We ran HSE06@PBE on Rb2MoO4 [Fd-3m] and found that its calculated band-gap energy is 6.4 eV. When W2In2BC [Amm2] is calculated with GGA-PBEsol, the E_form is 0.3 eV per atom. We ran SevenNet-l3i5 (machine-learned potential) on MnCoIr [Imma] (remark: not the ground state) and found that its bulk modulus B0 is 160 GPa. We ran DFT-LDA on MgZnO2 [P3m1] ((0001) biaxial strain, ε = +1.5%) (remark: without LO-TO splitting) and found that its highest phonon wavenumber at q = 0 (without LO–TO splitting) is 548 cm^-1. We ran r2SCAN meta-GGA on SnSi3O8 [C2] (at 5 GPa) and found that its calculated minimum direct band gap is 3.937 eV. When Ga3AlB2N6 [Cm] is calculated with HSE06@PBE, the calculated band-gap energy is 2.8 eV. When Zr2WHfSi4 [Pm] is calculated with SevenNet-0 (machine-learned potential) (remark: without LO-TO splitting), the highest phonon wavenumber at q = 0 (without LO–TO splitting) is 392 cm^-1. When Ag2Cu3Al5 [C2/m] is calculated with GGA-PBEsol, the minimum distance from Ag to its nearest neighbors is 2.686 Å and the largest Ag–ligand distance in the first coordination shell is 2.783 Å. When Sr2Ni2Cd [C2/c] is calculated with GGA-PBE, the E_form is -0.1 eV per atom. We ran GFN1-xTB (tight binding) on Ti2CN [C2/m] (C2/m order) and found that its V/N is 10 Å^3/atom. Experimentally, BiTe (P-3m1) has a volume of 33.94 Å³/atom (diffraction). We ran vdW-DF-cx on bismuth monotelluride [R-3m] and found that its V/N is 33 Å^3/atom. We ran LAK on Pd2Au2In3Sn [Amm2] (under uniaxial strain of +2.4% in the [001] direction) and found that its calculated band-gap energy is 0.0 eV. We ran r2SCAN meta-GGA on ZrMoN2 [P-3m1] and found that its E_form is -1.0 eV per atom. When ZrTaInC [P-6m2] is calculated with PET-OMat-S (machine-learned potential), the lowest Γ-point phonon frequency excluding acoustic modes (imaginary reported as negative) is 52.77 cm^-1. When NiCu [P-6m2] is calculated with GGA-PBEsol (remark: doubtful), the density of electronic states g(E) within roughly 0.2 eV on either side of the Fermi level is 0.835 states/eV per atom. When Cs2SiCl2F4 [I4/mmm] ((110) biaxial strain, ε = -0.5%) is calculated with GGA-PBEsol, the V/N is 22 Å^3/atom.